Crystal	Symmetry	System	Functional	Remark	Energy of formation [eV per atom]	expt.
rhombohedral Co2 Cr3 Li1 O8	R3m	-	PBE+U	-	-2.00	-
monoclinic Ge1 O4 Si1	C2	C2 configuration, 12% heteroatomic pairs	SevenNet-l3i5 (machine-learned potential)	doubtful: the cells may differ in a second way, such as a distortion that only some of them made, so their differences needn't come from the stated change	-2.20	-
trigonal Au1 Cu5 I6	P3m1	-	PBE	doubtful: it includes the strain energy of another functional's geometry	-0.20	-
trigonal As6 Ga5 In1	P3m1	-	rev-vdW-DF2	-	-0.28	-
orthorhombic Rb2 S5 Si3 Sr8	Fmm2	-	RPBE	doubtful: it includes the strain energy of another functional's geometry	-0.90	-
InBNP	P3m1	-	MACE-MPA-0 (machine-learned potential)	-	-0.10	-
orthorhombic Si8 Ta1 Ti3	C222	-	PBE	-	-0.54	-
monoclinic Fe1 Mn1 Ni1 Pt1	P2/m	-	SevenNet-0 (machine-learned potential)	not the ground state	-0.03	-
monoclinic Hf2 O8 Ti1 V1	P2/m	-	rSCAN	doubtful: it includes the strain energy of another functional's geometry	-3.40	-
Co2PdNi	Cmmm	-	r2SCAN	doubtful: it includes the strain energy of another functional's geometry	0.06	-
trigonal C8 Si7 Ti1	P3m1	-	PBEsol	doubtful: it includes the strain energy of another functional's geometry	-0.22	-
monoclinic Co1 Ge1 Pt1 Si1	P2<sub>1</sub>	-	r2SCAN	doubtful: it includes the strain energy of another functional's geometry	-0.21	-
AgIn2	R3m	-	PBEsol	doubtful: it includes the strain energy of another functional's geometry	0.06	-
MgNi2P	Pnma	-	revPBE	doubtful: it includes the strain energy of another functional's geometry	-0.54	-
Ba4BiAs	Cmcm	-	WC	-	-0.93	-
orthorhombic Mg5 Se6 Zn1	Cmmm	-	r2SCAN	-	-1.30	-
monoclinic Co2 Cu1 Ru1	Cm	-	PBE	-	0.21	-
orthorhombic Mn3 P3 Zr2	Ama2	-	PBE	-	-0.61	-
InTiF4	P-43m	-	LDA	-	-2.61	-
tetragonal Li1 N1 Sr1	P4<sub>2</sub>/mmc	-	PBE	-	-0.52	-
hexagonal Mo1 Te4 W1	P-6m2	-	rev-vdW-DF2	-	-0.12	-
S1 Se1 Ti1	-	two-dimensional structure	PET-OMat-S (machine-learned potential)	-	-1.21	-
tetragonal K1 La1 O6 Zr2	I-42m	-	PBEsol	-	-3.29	-
WTiN2	P3m1	-	LDA	doubtful: it includes the strain energy of another functional's geometry	-1.29	-
tetragonal Co2 Ir1 Ni1 Pt4	P4/mmm	-	r2SCAN	doubtful: it includes the strain energy of another functional's geometry	0.04	-
cubic C1 Mn3 W3	Fd-3m	-	PBE	-	-0.07	-
orthorhombic Mg3 Te4 Zn1	Cmmm	-	PBEsol	-	-0.63	-
Li2MgSnGe2	R3m	-	PBE	-	-0.24	-
delta-AuSn	P6<sub>3</sub>/mmc	-	PET-OMAD-S (machine-learned potential)	-	-0.20	formation enthalpy -30.5 kJ/mol (at 273 K, by metal solution calorimetry)
monoclinic Cd3 Ni4 Si3	Pm	-	PBEsol	-	-0.28	-
6H-SiC	P63mc	-	PBEsol	-	-0.27	formation enthalpy -65.2 kJ/mol (6H, 298 K)
monoclinic Al1 In5 Sb6	Cm	-	AM05	doubtful: it includes the strain energy of another functional's geometry	-0.09	-